{"compound": "Ga4AlP2As3", "space_group": "Cm, no. 8", "method": "PET-OMAD-S (machine-learned potential)", "S-wave velocity of the polycrystalline material [km s⁻¹]": 2.952, "θD^el [K]": 350.6}
{"compound": "Ta3Nb2VN6", "space_group": "P3, no. 143", "system": "v_Nb⁰ center (3-fold site), periodic cell with 36 atoms", "method": "DFT-PBEsol", "mean density of states in a window of roughly ±0.4 eV centred on EF [states/eV per atom]": 0.251}
{"compound": "fcc Co", "expt.": "bulk modulus = 182 GPa (300 K)", "method": "EAM (force field)", "bulk modulus B0 [GPa]": 176}
{"compound": "PtNi2", "space_group": "P-3m1, no. 164", "system": "Al_Ni center, 5.56% Al doping", "method": "DFT-PBEsol", "mean density of states in a window of roughly ±0.4 eV centred on EF [states/eV per atom]": 1.353, "spin polarisation of the electronic states near the Fermi level [%]": -54.56, "net spin magnetization integrated over the cell [μB]": 11.97, "maximum atom-resolved spin moment [μB]": 0.724}
{"compound": "BaSnHf2O6", "space_group": "Pmm2, no. 25", "method": "PBE0@PBE", "computed Eg [eV]": 4.95}
{"compound": "AlInB3N5", "space_group": "Cm, no. 8", "method": "PET-OMAD-S (machine-learned potential)", "atomic volume [A^3/atom]": 8.2}
{"compound": "Hf2TiC3(001) slab", "space_group": "Immm, no. 71", "system": "4.8 Å thin film", "method": "DFT-PBE", "remark": "doubtful: it includes the strain energy of another functional's geometry", "γ_surf [J/m²]": 3.70}
{"compound": "spinel CdAl2O4", "space_group": "Fd-3m", "system": "neutral Al-on-Cd antisite, 28-atom cell, from the pure elements", "method": "MACE-MPA-0 (machine-learned potential)", "formation energy E_f [eV]": -3.13}
{"compound": "α-Si3N4", "system": "B_Si center (site 2 of 2), sublattice concentration 1/12", "method": "DFT-PBEsol", "remark": "doubtful: it includes the strain energy of another functional's geometry", "substitution energy [eV]": 2.51}
{"compound": "Ba2MnO3", "space_group": "C2/c, no. 15", "expt.": "Ba2MnO3 (Cc): volume = 17.88 Å³/atom (diffraction)", "method": "DFT-PBE", "remark": "not the ground state", "atomic volume [A^3/atom]": 18.2}
{"compound": "Bi2O2Se", "space_group": "I4/mmm", "system": "(101) surface, 3.7 Å film", "method": "DFT (LDA)", "average nearest-neighbor distance [Å]": 2.265, "distance between the top and bottom atomic planes of the slab [Å]": 1.928, "minimum distance between any two atoms [Å]": 2.104}
{"compound": "2H-SiC(10-10) slab", "space_group": "P63mc, no. 186", "system": "H-terminated 8.0 Å slab", "expt.": "bulk SiC (3C, F-43m): smallest direct gap = 6.0 eV (298 K)", "method": "HSE06@PBE", "computed minimum direct band gap [eV]": 4.183}
{"compound": "NiCu6", "space_group": "C2/m, no. 12", "method": "DFT (r2SCAN)", "mean density of states in a window of roughly ±0.2 eV centred on EF [states/eV per atom]": 0.409}
{"compound": "Ni2GeSi", "system": "(100) thin film, thickness ~9 Å, Pt replacing the outermost Ge atoms", "method": "DFT (r2SCAN)", "mean density of states in a window of roughly ±0.2 eV centred on EF [states/eV per atom]": 0.452}
{"compound": "Sc4InN5(010) slab", "space_group": "Immm, no. 71", "system": "4.5 Å thin film", "method": "DFT-PBEsol", "EA [eV]": 2.93}
{"compound": "NbAl(010) slab", "space_group": "Cmmm, no. 65", "system": "19.3 Å thin film", "method": "DFT-PBEsol", "γ_surf [J/m²]": 1.90}
{"compound": "Fe2Ni", "space_group": "P-3m1", "system": "(10-10) surface, 16.8 Å film", "method": "DFT (LDA)", "E_vac − EF [eV]": 4.67}
{"compound": "ThNi", "space_group": "Pnma, no. 62", "method": "PET-OMat-S (machine-learned potential)", "bulk modulus B0 [GPa]": 85}
{"compound": "InAl3O6", "space_group": "R3, no. 146", "system": "V_Al⁰ center (site 2 of 3), periodic cell with 40 atoms", "method": "DFT (r2SCAN)", "computed widest band gap in the vicinity of the Fermi level [eV]": 3.542, "computed energy gap between occupied and unoccupied states [eV]": 0.080}
{"compound": "RuGe2(111) slab", "space_group": "Fm-3m, no. 225", "system": "13.5 Å thin film", "method": "DFT-PBEsol", "E_vac − EF [eV]": 4.68}
{"compound": "NaYS2(11-20) slab", "space_group": "R-3m, no. 166", "system": "5.9 Å thin film", "expt.": "NaYS2 (R-3m): band gap = 4.01 eV (doped, band edge in photoluminescence excitation)", "method": "DFT (r2SCAN)", "computed Eg [eV]": 2.04}
{"compound": "Ca3Zn6As3Bi2P", "space_group": "P31m", "method": "PET-OMat-S (machine-learned potential)", "ΔEf [eV/atom]": -0.50}
{"compound": "In", "space_group": "Cmce", "method": "DFT-PBE", "mean density of states in a window of roughly ±0.2 eV centred on EF [states/eV per atom]": 0.243, "⟨vF⟩ [10⁵ m/s]": 7.520}
{"compound": "HfPdSi", "space_group": "Pnma, no. 62", "system": "Al_Si center, sublattice concentration 1/8", "method": "PET-OMAD-S+D3(BJ) (machine-learned potential)", "substitution energy [eV]": 1.15}